First-principles data

Crystal  Symmetry  Case  measured  Method  Remark  Result
YAg2  I4/mmm  -  formation enthalpy -79.8 kJ/mol (high-temperature direct synthesis calorimetry)  vdW-DF3-opt2  -  E_form -0.37 eV atom⁻¹
SrAuSi3  I4mm  -  -  r2SCAN+rVV10  -  E_form -0.39 eV atom⁻¹
chalcopyrite ZnSnAs2  I-42d  -  a = 5.852 Å  optB88-vdW  -  lattice parameter along the a axis 5.923 Å; unit-cell parameter c 11.904 Å
fluorite-type LaH2  Fm-3m  -  volume 15.00 Å³/atom (diffraction)  rev-vdW-DF2  -  atomic volume 14.9 Å^3/atom
lead hexaferrite (PbFe12O19)  -  -  band gap 2.3 eV (n-type electrode)  r2SCAN0  -  calculated bandgap 4.24 eV
magnetite (Fe3O4)  -  -  volume 10.54 Å³/atom (12 K, diffraction)  BLYP  -  atomic volume 10.9 Å^3/atom
TiS3  P21/m  -  band gap 1.0 eV  r2SCAN+D3  -  calculated bandgap 0.49 eV
cubic BaF2  Fm-3m  -  highest zone-centre phonon 240.9 cm⁻¹ (fluorite, single crystal, 300 K, Raman spectroscopy)  PET-OMat, harmonic, on a structure that the potential relaxed and DFT didn't  without LO-TO splitting  highest Γ-point phonon frequency 236 cm⁻¹
RbPSe6  Pca21  -  -  HSE06+D3  -  calculated minimum vertical gap between the valence and conduction bands 2.76 eV
Al2W3O12  Pbcn  -  -  PBE0  the highest polar mode's  Γ-point TO mode frequency 1075 cm⁻¹
rock-salt SnTe  -  -  zone-centre TO phonon 3.2 meV (rock salt, 4 K)  revPBE  negative for an imaginary frequency, so the structure is unstable in this method  Γ-point TO mode frequency -55.2 cm⁻¹
marcasite-type CrSb2  -  -  CrSb2 (I4/mcm): saturation moment per atom 0.4 μB (saturation moment)  PBE0  in its own antiferromagnetic order  net magnetic moment μ 0.00 μ_B/atom
Rh2FeSn  I4/mmm  -  -  hybrid DFT (HSE06)  -  E_form -0.65 eV atom⁻¹
olivine Mg2SiO4  -  -  -  hybrid DFT (HSE06)  -  c33 329 GPa; c44 81.4 GPa; c66 66.5 GPa
Ba2GaSe4  P21/c  -  -  r2SCAN+rVV10  -  crystal cohesive energy 4.30 eV atom⁻¹
CsTbCdSe3  Cmcm  -  -  HSEsol  -  E_form -1.56 eV atom⁻¹
monoclinic Ga2S3  Cc  -  highest zone-centre phonon 407 cm⁻¹ (powder, Raman scattering)  revTPSS  without LO-TO splitting  highest Γ-point phonon frequency 392 cm⁻¹
SnP2S6  R3  at the r2SCAN+rVV10 geometry  -  PBE0  -  calculated minimum vertical gap between the valence and conduction bands 3.06 eV
ThCr2Si2-type BaPd2As2  -  -  -  vdW-DF-cx  -  atomic volume 20.7 Å^3/atom
YCu2  Imma  -  -  DFT-PBEsol  -  E_form -0.25 eV atom⁻¹
α-TiPt  -  -  -  OFR2  -  E_form -0.97 eV atom⁻¹
La5Ge3  P63/mcm  -  -  HSEsol  -  net magnetic moment μ 0.18 μ_B/atom
rhombohedral BiI3  R-3  -  a = 7.516 Å (BiI3 type)  r2SCANh  -  lattice parameter along the a axis 7.682 Å; unit-cell parameter c 21.727 Å
LiGaO2  Pna21  -  -  DFT-PBE  -  E_form -2.02 eV atom⁻¹